DFT results

Compound; Space group; System; Method; Remark; Result; experiment
Te2Se; R3m, No. 160; -; HSEsol; -; "theoretical minimum direct band gap 0.942 eV; hole effective mass (harmonic mean over directions) 0.319 m0"; -
MoNb3Ta; P-1, No. 2; (010) facet, 10.3 Å slab; r2SCAN+SOC; -; near-Fermi-level density of states (DOS, window half-width ≈ 0.2 eV) 1.007 states/eV per atom; -
Al2Co2Ir2MnTi; P-4m2, No. 115; -; GGA-PBEsol; -; "near-Fermi-level density of states (DOS, window half-width ≈ 0.4 eV) 0.302 states/eV per atom; spin polarization ratio near the Fermi energy 59.79 %; maximum site-projected spin moment 3.106 μB"; -
PuGa6; P4/nbm; -; GGA-PBEsol; not the ground state; "unit cell dimension a 5.839 Å; lattice constant c 7.593 Å"; a = 5.942, c = 7.617 Å (Ga6Pu type)
Co2HfP2; P-3m1, No. 164; (11-20) facet, 12.7 Å slab; r2SCAN+rVV10; -; theoretical band gap Eg 0.00 eV; -
NiAs-type MgTe; -; tin incorporated on the tellurium sublattice, on 1 of 36 sublattice sites; r2SCAN+rVV10; -; "theoretical widest DOS gap near the Fermi level EF 0.263 eV; theoretical energy gap between occupied and unoccupied states 0.263 eV"; undoped MgTe (F-43m): band gap 3.5 eV (quoted in the Experimental column of Table 1)
ScRu2Ge2; I4/mmm; neutral Ru-on-Sc antisite, 25-atom cell; GGA-PBEsol; -; near-Fermi-level density of states (DOS, window half-width ≈ 0.4 eV) 0.621 states/eV per atom; -
MgSc6Ir5; C2/m; Mn substituting for Ir (site 1 of 3), 1 in 10; HSE; -; near-Fermi-level density of states (DOS, window half-width ≈ 0.4 eV) 0.382 states/eV per atom; -
Ag10Au2AlSn3; Pmm2; far pair; r²SCAN; -; binding energy Eb of the defect pair (negative for attraction) 0.146 eV; -
enargite-type Cu3PSe4; -; tellurium incorporated on the phosphorus sublattice, on 1 of 4 sublattice sites; r²SCAN; -; "unit cell dimension a 7.777 Å; b 6.732 Å; lattice constant c 6.442 Å; average nearest-neighbor distance at the 4-coordinate dopant site 2.670 Å; ΔV_atom/V_atom 3.323 %"; -
RuAsO4; I41md, No. 109; -; HISS; -; near-Fermi-level density of states (DOS, window half-width ≈ 0.4 eV) 0.201 states/eV per atom; -
Fe3Ta2La; P4/mmm, No. 123; (110) facet, 8.6 Å slab; AM05; -; net magnetization 0.41 μB/atom; -
Zn5Zr4Ca; P4/mmm, No. 123; -; PET-OMAD-S (machine-learned potential); -; "elastic constant C44 55.28 GPa; polycrystalline Poisson's ratio ν (Hill average) 0.334; isotropic aggregate VP 4.506 km/s; aggregate shear-wave velocity VS 2.248 km/s; elastic Debye temperature θD 282.9 K"; -
Pt4Ag5; I4/mmm; -; GGA-PBEsol; -; formation energy from the elements 0.03 eV atom⁻¹; -
Ba3ZrTi2O9; Amm2; H substituting for O (next to 1 Ti), 1 in 18; GGA-PBEsol; doubtful; "total spin magnetic moment of the cell 0.363 μB; maximum site-projected spin moment 0.125 μB"; -
ordered Mg0.2Zn0.8Se0.2Te0.1S0.7; Pm, No. 6; -; GGA-PBEsol; -; "average distance d_avg from Te to the 4 nearest atoms 2.551 Å; average distance d_avg from S to the 4 nearest atoms 2.374 Å"; -
In4PdCa; Cmcm, No. 63; -; GGA-PBEsol; -; near-Fermi-level density of states (DOS, window half-width ≈ 0.4 eV) 0.362 states/eV per atom; -
ramsdellite-type TiO2; -; copper incorporated on the titanium sublattice, on 1 of 8 sublattice sites; PBE0; -; "theoretical widest DOS gap near the Fermi level EF 2.744 eV; theoretical energy gap between occupied and unoccupied states 2.744 eV; total spin magnetic moment of the cell 1 μB; maximum site-projected spin moment 0.668 μB"; undoped TiO2 (phase not stated): band gap 3.0 eV (298 K)
Al4Ag2La3; C2/m, No. 12; -; GGA-PBEsol; -; average volume per atom 23.5 Å³/atom; -
TiNi2CuAl2; Amm2; -; MACE-MPA-0 (machine-learned potential); -; formation energy from the elements -0.43 eV atom⁻¹; -
double perovskite WCaBa2O6; Fm-3m, No. 225; (110) facet, 11.8 Å slab; r²SCAN; -; theoretical minimum direct band gap 3.228 eV; bulk WCaBa2O6 (I4/m): optical gap 3.6 eV (at room temperature, from the onset of optical absorption)
InNaFr2F6; Fm-3m, No. 225; (110) facet, 12.7 Å slab; SCAN+rVV10; -; CBM depth below vacuum 2.28 eV; -
MgCa2PAs; Cmc21, No. 36; (110) facet, 12.2 Å slab; HSE; -; theoretical band gap Eg 1.44 eV; -
CdAg2SiS2Se2; C2, No. 5; calcium incorporated on the silver sublattice, on 1 of 8 sublattice sites; optB88-vdW; doubtful: it includes the strain energy of another functional's geometry; substitutional energy -2.42 eV; -